DFT results

* IrB (P63/mmc): GGA-PBE calculated energy band gap 0.00 eV
* BaBAsO5 (P3121): r²SCAN hydrogenic donor ionization energy ED 157.19 meV, hydrogenic donor radius 5.8 Å, total (electronic + ionic) dielectric constant ε0 for screening of a point charge 8.6
* o-P2O5: r²SCAN calculated smallest direct band-gap energy Eg,dir 6.42 eV
* LaAuSb2 (P4/nmm): r²SCAN+rVV10 E_f -0.87 eV/atom
* BaCu2 (P6/mmm): GGA-PBE E_f -0.04 eV/atom
* LiGe2N3 (Cc): r²SCAN net magnetic moment μ 0.00 μ_B/atom
* HfMoTc2 (Fm-3m): r²SCAN+rVV10 density ρ 12.34 g/cm³, formation energy ΔEcp relative to the most competing phases -34 meV/atom, cohesive energy (E_coh) 6.82 eV/atom, electronic density of states at the Fermi level N(EF) 0.35 per eV per atom
* YGaI (P-3m1): r²SCAN+rVV10 volume per atom 28.6 Å^3/atom
* NiThN2 (I4/mcm): r²SCAN volume per atom 12.8 Å^3/atom
* Hg3TeO6 (Ia-3): r²SCAN volume per atom 15.7 Å^3/atom [expt.: volume 14.97 Å³/atom (diffraction)]
* Ni3Ga4Ge3 (Im-3m): r²SCAN E_f -0.10 eV/atom
* ScIrSn (P-62m): r²SCAN density ρ 10.48 g/cm³, formation energy ΔEcp relative to the most competing phases -35 meV/atom, cohesive energy (E_coh) 5.63 eV/atom, electronic density of states at the Fermi level N(EF) 0.44 per eV per atom
* Li2MgPt (Fm-3m), (311) surface: GGA-PBE (remark: perhaps lowered by a distortion) surface energy 0.71 J/m²
* CaAl2Si2 (P-3m1): r²SCAN net magnetic moment μ 0.00 μ_B/atom
* vacancy-ordered double perovskite Cs2PdBr6 (Fm-3m): vdW-DF-cx E_f -1.07 eV/atom
* LaAuBi (F-43m), (311) surface: r²SCAN surface energy 0.60 J/m²
* (001) ErTaOs2 surface (P4/mmm): RPBE RPBE-calculated nitrogen adsorption energy ΔE_N* -0.69 eV
* NaBaAs (P4/nmm): r²SCAN+rVV10 E_f -1.06 eV/atom
* Ag5Au3Sn4O12 (P-62m): r²SCAN density ρ 8.53 g/cm³, formation energy ΔEcp relative to the most competing phases 65 meV/atom, electronic density of states at the Fermi level N(EF) 0.17 per eV per atom
* Pt3CuB (P3m1), (01-11) surface: r²SCAN surface energy 1.31 J/m²
* PaAu2Sn (Fm-3m), (110) surface: RPBE RPBE activation energy for H2 dissociation from the gas phase 0.37 eV, dissociation barrier of adsorbed H2 (RPBE) 0.47 eV, RPBE transition-state energy for H2 dissociation 0.37 eV, RPBE molecular adsorption energy of H2 -0.10 eV, RPBE energy of H2 fragments coadsorbed on neighboring sites 0.21 eV
* CuPtSbS2 (Cmc21): r²SCAN E_f -0.46 eV/atom
* (10-17) Ac2AsTe surface (R-3m): r²SCAN surface energy 0.76 J/m²
* C-doped InP (1.5×10¹⁴ cm⁻³) under +0.6% strain: effective-mass theory with HSE06 parameters and dopant level (remark: the next with an even envelope) level spacing ΔE (ground to next level) 27.3 meV
* ⅔ H + ⅓ I on Si(111) at −1.5% strain: GGA-PBEsol reaction energy for surface grafting -0.270 eV per site
* Sc3PbC (Pm-3m): r²SCAN E_f -0.81 eV/atom
* BePdF4 (C2/c): r²SCAN net magnetic moment μ 0.00 μ_B/atom
* Ni9Sn2Bi2 (I4mm), (001) surface: r²SCAN surface energy 0.23 J/m²
* CsC6 (R-3m): r²SCAN+rVV10 volume per atom 13.4 Å^3/atom
* Mo5SiB2 (I4/mcm), H interstitial: r²SCAN binding energy for single-H insertion -0.07 eV, volume change on inserting one H atom 2.0 Å^3, H-induced change in net cell magnetic moment (one atom added) 0.00 μ_B
* ThNBr (P4/nmm): r²SCAN optical dielectric constant calculated with r2SCAN 5.71
* GaSe with dopant densities of 10^17.3 cm⁻³ for Cd and 10^19.5 cm⁻³ for Te after growth at 750 °C with anion share 1: HSE06 defect and phase energies in mass-action equilibrium chemical potential excess over saturation 0.210 eV